Formula, Space group, System, Functional, Remark, Calculated VBM–CBM gap [eV], expt.
Ca2AlGaO5, Cm, -, LDA, -, 2.95, -
PbZn3SSe3, Pmm2, -, DD-PBE0, -, 1.45, -
orthorhombic La2Al3Ga, Pmm2, on the lattice of La2Al3Si, HSE06, -, 0.00, -
cubic SrAlF6, Fm-3m, -, HSEsol, -, 0.00, -
1T-NbSe2, P-3m1, at 4 GPa, HSE06+D3(BJ), -, 0.00, "NbSe2 (P63/mmc) at ambient pressure: band gap = 0 eV (a metal, no gap)"
T-YNbO4, -, -, HSE12s, -, 5.70, "YNbO4 (monoclinic fergusonite, C2/c): band gap = 4.55 eV (powder, UV-vis diffuse reflectance)"
rhombohedral Cd2Mg2SeTe3, R3m, -, HSE06, -, 1.64, -
Au2InGaO4, Pnnm, -, B1WC, doubtful, 1.00, -
zinc-blende CuBr, -, at 2 GPa, SCAN, -, 0.92, "CuBr (zinc blende, F-43m) at ambient pressure: band gap = 2.91 eV (300 K)"
BeZn4S4Se, R3m, -, DD-RSH-CAM, -, 3.60, -
orthorhombic Mg3MoP4, Pmn2_1, -, HSE06, -, 1.23, -
tetragonal LiAlS2, I-42d, -, HSE06, -, 4.59, -